In4O4SeTe (space group No. 12) by MACE-MPA-0 (machine-learned potential) (remark: without LO-TO splitting) -> highest optical phonon frequency at Γ 515 cm-1
Al2NP (space group No. 160) by PET-OMat-S (machine-learned potential) (remark: without LO-TO splitting) -> highest optical phonon frequency at Γ 633 cm-1
Cd5Be3Te8 (space group No. 8) by PET-OMAD-S (machine-learned potential) (remark: without LO-TO splitting) -> highest optical phonon frequency at Γ 451 cm-1
TiHfSi (space group P63/mmc), +2.4% biaxial strain in the (0001) plane, other dimensions held by DFT-PBEsol (remark: without LO-TO splitting) -> highest optical phonon frequency at Γ 310 cm-1
CrMoN2 (space group P3m1) by SevenNet-0 (machine-learned potential) (remark: without LO-TO splitting) -> highest optical phonon frequency at Γ 633 cm-1
InZnAs (space group No. 216) by DFT-PBEsol (remark: without LO-TO splitting) -> highest optical phonon frequency at Γ 135 cm-1
Ga4NP3 (space group P-4m2), +4.5% shear strain between [100] and [001] by GFN1-xTB (tight binding) (remark: without LO-TO splitting) -> highest optical phonon frequency at Γ 387 cm-1
4H-Ag (space group No. 194) by MACE-MPA-0 (machine-learned potential) (remark: without LO-TO splitting) -> highest optical phonon frequency at Γ 146 cm-1
InGaN2 (space group No. 156), biaxially strained by -0.75% in the (0001) plane by GFN1-xTB (tight binding) (remark: without LO-TO splitting) -> highest optical phonon frequency at Γ 470 cm-1
SnGe (space group P63mc), -0.8% uniaxial strain along [11-20] by GFN1-xTB (tight binding) (remark: without LO-TO splitting) -> highest optical phonon frequency at Γ 238 cm-1
MoSSe, freestanding sheet by DFT-PBE (remark: without LO-TO splitting) -> highest optical phonon frequency at Γ 373 cm-1
LaAlO3 (space group No. 140) by SevenNet-0 (machine-learned potential) (remark: without LO-TO splitting) -> highest optical phonon frequency at Γ 730 cm-1
Ga8SnGeO16 (space group No. 2) by GFN1-xTB (tight binding) (remark: without LO-TO splitting) -> highest optical phonon frequency at Γ 639 cm-1
Cs2IBr (space group No. 225), biaxially strained by +0.8% in the (001) plane by SevenNet-0 (machine-learned potential) (remark: without LO-TO splitting) -> highest optical phonon frequency at Γ 55 cm-1
Ge3Si (space group P3m1), -0.75% biaxial strain in the (0001) plane by Tersoff (force field) (remark: without LO-TO splitting) -> highest optical phonon frequency at Γ 435 cm-1
Hf2Zr3Se10 (space group I4/mmm) by MACE-MPA-0 (machine-learned potential) (remark: without LO-TO splitting) -> highest optical phonon frequency at Γ 173 cm-1
NaSbTe2 (space group No. 166) by CHGNet 0.3.0 (machine-learned potential) (remark: without LO-TO splitting) -> highest optical phonon frequency at Γ 87 cm-1
BaAlSiH (space group No. 156), biaxially strained by -1.6% in the (0001) plane by DFT-PBE (remark: without LO-TO splitting) -> highest optical phonon frequency at Γ 1259 cm-1
InAs by DFT-PBE (remark: without LO-TO splitting) -> highest optical phonon frequency at Γ 199 cm-1 [lab value: highest zone-centre phonon = 215 cm⁻¹ (polycrystal, far-infrared reflectivity)]
rock-salt NbC (space group Fm-3m), on the lattice of NbN by MACE-MPA-0 (machine-learned potential) (remark: without LO-TO splitting) -> highest optical phonon frequency at Γ 474 cm-1 [lab value: unstrained NbC (Fm-3m): zone-centre TO phonon = 17 THz (zone-centre optical mode, TO and LO not distinguished)]
B27 TiSi by PET-OMat-S (machine-learned potential) (remark: without LO-TO splitting) -> highest optical phonon frequency at Γ 441 cm-1
In2Se (space group No. 139), at the lattice parameters of Ag2Se by DFT-PBEsol (remark: without LO-TO splitting) -> highest optical phonon frequency at Γ 192 cm-1
BaZrIn3Sn3 (space group P4mm) by SevenNet-0 (machine-learned potential) (remark: doubtful: it relaxed to a cell whose proportions differ from the given one's by over 8%; without LO-TO splitting) -> highest optical phonon frequency at Γ 112 cm-1
hexagonal Ag2O (space group P-3m1), +4.5% biaxial strain in the (0001) plane by DFT (LDA) (remark: without LO-TO splitting) -> highest optical phonon frequency at Γ 330 cm-1 [lab value: unstrained Ag2O (Pn-3m): highest zone-centre phonon = 540 cm⁻¹ (powder, 300 K, far-infrared absorption)]